Simulation summary

[HSE06] MgZn7S7Te (P1), Mg_Zn^{0} (site 2 of 7), 32-atom cell: computed maximum bandgap in the neighbourhood of the Fermi energy = 2.119 eV, computed E_LUMO − E_HOMO = 2.119 eV
[r2SCAN] Mg2LaZnP3 (P6_3/mmc): computed maximum bandgap in the neighbourhood of the Fermi energy = 0.796 eV, computed E_LUMO − E_HOMO = 0.796 eV
[DD-r2SCANH] zincblende zinc(II) selenide, C_Se, 6.25% C (remark: doubtful: the cells may be in different spin or electronic states, so their differences needn't come from the stated change): computed maximum bandgap in the neighbourhood of the Fermi energy = 2.311 eV, M_tot per cell = 0.250 Bohr magnetons, largest on-site spin moment = 0.072 Bohr magnetons; vs experimental value: undoped ZnSe (F-43m): band gap = 2.82 eV
[evGW0@r2SCAN] MgZn3Si2O8 (Imm2), Si_Zn^{0} (4-fold site), 28-atom cell (remark: doubtful): computed maximum bandgap in the neighbourhood of the Fermi energy = 2.591 eV
[optB86b-vdW] Ag2AlBS4 (I-4): computed maximum bandgap in the neighbourhood of the Fermi energy = 2.017 eV, computed E_LUMO − E_HOMO = 2.017 eV
[TASK] BaAgAuS2 (C2/m), v_Au^{0}, 30-atom cell: computed maximum bandgap in the neighbourhood of the Fermi energy = 2.195 eV, computed E_LUMO − E_HOMO = 0.000 eV
[SCAN] Rb2PdO2 (Cmc21): computed maximum bandgap in the neighbourhood of the Fermi energy = 1.668 eV, computed E_LUMO − E_HOMO = 1.668 eV
[r2SCAN] orthorhombic silver aluminum oxide, Pb_Ag, 1 in 8: computed maximum bandgap in the neighbourhood of the Fermi energy = 1.844 eV, computed E_LUMO − E_HOMO = 0.000 eV; vs experimental value: undoped AgAlO2 (Pna21): band gap = 2.95 eV (powder)
[PBEsol] Ca4IrO6 (R-3c), Al_Ir, 1 in 4: computed maximum bandgap in the neighbourhood of the Fermi energy = 2.671 eV, computed E_LUMO − E_HOMO = 0.000 eV
[r2SCAN] Rh2O3(II)-type aluminium oxide, Mo_Al, 12.5% Mo: computed maximum bandgap in the neighbourhood of the Fermi energy = 2.427 eV, computed E_LUMO − E_HOMO = 2.427 eV; vs experimental value: undoped Al2O3 (phase not stated): band gap = 8.7 eV (approximate value)
[PBEsol] K2H2MnOF5 (P21/m), neutral Mn interstitial, 44-atom cell (remark: not the ground state): computed maximum bandgap in the neighbourhood of the Fermi energy = 1.064 eV, computed E_LUMO − E_HOMO = 0.000 eV
[HSE06+SOC] ScCrS3 (R-3): computed maximum bandgap in the neighbourhood of the Fermi energy = 1.722 eV, computed E_LUMO − E_HOMO = 1.722 eV, largest on-site spin moment = 3.032 Bohr magnetons, maximum absolute local orbital moment = 0.031 Bohr magnetons